DFT results

UAsTe (space group I4/mmm) by LDA => formation energy per atom -0.6 eV per atom
SrTa$_2$O$_6$ (strontium metatantalate) (space group C2/m) by GLLB-SC (remark: doubtful) => harmonic mean of the directional hole effective masses 1.566 mₑ
C$_6$H$_{11}$NO$_5$ (space group P1), +1.5% uniaxial strain along [010] by rVV10 => strain-induced change in total energy 0.236 meV per atom, longitudinal stress in uniaxial tension (+) or compression (−) 0.602 GPa
LiHf$_2$Cl$_6$ (space group P$\bar{3}$1m), at 1 GPa by OFR2 => average volume per atom 20 A^3/atom
Zn$_2$PbSe$_4$ (space group I$\bar{4}$2m) by SevenNet-0 (machine-learned potential) => elastic tensor component C$_{44}$ 12.82 GPa, ν$_H$ 0.363, longitudinal sound speed in the polycrystalline material 2.882 km/s, transverse elastic wave velocity in the polycrystal 1.336 km/s, θ$_D$ from elastic constants 149.2 K
Na$_2$LiSbSe$_4$ (space group I$\bar{4}$) by r2SCAN => CBM effective mass 0.81 mₑ
ScTi$_2$Cr$_3$ (space group P4/mmm), +3.6% biaxial strain in the (001) plane by PBEsol (remark: doubtful) => density of states within about 0.4 eV of the Fermi energy 1.259 states/eV per atom, largest single-site spin moment (m$_{max}$) 2.615 μB, strain-induced change in total energy 24.30 meV per atom, direction-averaged in-plane stress σ$_{ip}$ (positive for tension) 7.334 GPa
ZrS2, sheet by HSE06 => IP 7.1 eV
BaCdAsF (space group P4/nmm), -1.5% uniaxial strain along [001] by PBEsol (remark: doubtful) => ⟨ε$_∞$⟩ 8.597, directionally averaged long-wavelength refractive index 2.932
Co$_4$Al$_3$Si (space group P4/mmm), at 10 GPa by PBEsol+DMFT => largest persistent d-electron local moment in the paramagnet 0.230 μB, largest instantaneous d-shell magnetic moment 1.307 μB, quasiparticle mass enhancement 1.444
Si6H14O5 (space group C2), at 3 GPa by HSE06+D3 => CBM effective mass 1.08 mₑ
B$_3$AlP$_3$As (space group Pmm2) by PET-OMat-S (machine-learned potential) => formation energy per atom -0.2 eV per atom
ordered Mg$_{0.5}$Zn$_{0.5}$O (space group Cm) by PBE0@PBE => calculated band gap 4.4 eV [experimental value: Mg0.5Zn0.5O (alloy): band gap = 4.5 eV (film, metastable solid solution)]
TaMoW$_6$ (space group Cmmm) by HSE06 => calculated band gap 0.0 eV
cotunnite (lead chloride), +0.75% shear strain between [010] and [100] by mTASK => CBM effective mass 0.89 mₑ
ordered HfVSi$_{0.5}$Ge$_{0.5}$ (space group I4mm) by GAM => average volume per atom 16 A^3/atom
LiAlO$_2$ (lithium aluminate) (space group Aem2) by HSE06 => average volume per atom 10 A^3/atom [experimental value: LiAlO2 (P41212): volume = 10.43 Å³/atom (345 K, diffraction)]
PbGe$_3$Te$_4$ (space group Pm$\bar{3}$m) by vdW-DF2 => formation energy per atom -0.2 eV per atom
Ru$_4$Co$_5$ (space group I4/mmm) by r2SCAN => volumetric mass density 10.43 g/cc, average nearest-neighbor distance ⟨d$_{NN}$⟩ 2.539 angstrom, cell parameter a 7.737 angstrom, c-axis lattice parameter 3.717 angstrom, average distance from the Co site to its 12 nearest neighbors 2.586 angstrom
Ti9Al3C2N (space group P-3m1), -3.6% biaxial strain in the (10-10) plane, other dimensions held by rMS-RPBEl => calculated band gap 0.0 eV
Re3Ge (space group Pm-3n) by HSE06 => calculated band gap 0.0 eV
BeHg$_3$TeS$_3$ (space group Amm2) by BEEF-vdW => reflectivity at 589 nm 32.71 %, real refractive index (589 nm) 3.384, absorption index k at 589 nm 0.947, real refractive index (193 nm) 2.047, absorption index k at 193 nm 1.676
Ta$_3$Ag (space group Pm$\bar{3}$n) by r2SCAN => ν$_H$ 0.369, longitudinal sound speed in the polycrystalline material 4.200 km/s, transverse elastic wave velocity in the polycrystal 1.911 km/s, θ$_D$ from elastic constants 246.0 K
NiCu$_3$Al (space group I4mm) by LDA => calculated band gap 0.0 eV
Ca$_2$Lu$_3$ScO$_8$ (space group Cm) by r2SCAN => calculated direct band gap 3.519 eV
Ni$_3$HgAlGa (space group Pmmm), -1% biaxial strain in the (001) plane by PBEsol+DMFT => calculated band gap 0.0 eV
MgAl$_{10}$O$_{16}$ (space group R3m), +1.6% uniaxial strain along [1-100] by r2SCAN => strain-induced change in total energy 2.325 meV per atom, longitudinal stress in uniaxial tension (+) or compression (−) 5.262 GPa
RbTaP$_2$O$_8$ (space group C2/m) by HSE06+BSE => E$_b$ (lowest direct exciton) 1.313 eV, E$_{opt}$ (first bright exciton) 4.152 eV, refractive index at 589 nm including excitonic effects 1.805
thiourea (CH$_4$N$_2$S) (space group Pnma), +1.2% uniaxial strain along [001] by r2SCAN => harmonic mean of the directional hole effective masses 1.487 mₑ
PtNi$_3$Ge$_4$ (space group Pm), +1.5% uniaxial strain along [010] by r2SCAN => maximum distance from Pt to its first-shell neighbors 2.908 angstrom, avg. transverse strain ε$_T$ -0.535 %
Hf5Co4Ge (space group P4/mmm) by PET-OMat-S (machine-learned potential) => elastic tensor component C$_{11}$ 208.2 GPa, elastic tensor component C$_{12}$ 112.3 GPa, elastic tensor component C$_{13}$ 98.36 GPa, elastic tensor component C$_{33}$ 204.9 GPa, elastic tensor component C$_{44}$ -17.67 GPa
SrFeSb$_2$O$_6$ (space group R3) by HSE06 (remark: doubtful: the run may have ended in a false, metastable or unconverged electronic or spin state) => average volume per atom 15 A^3/atom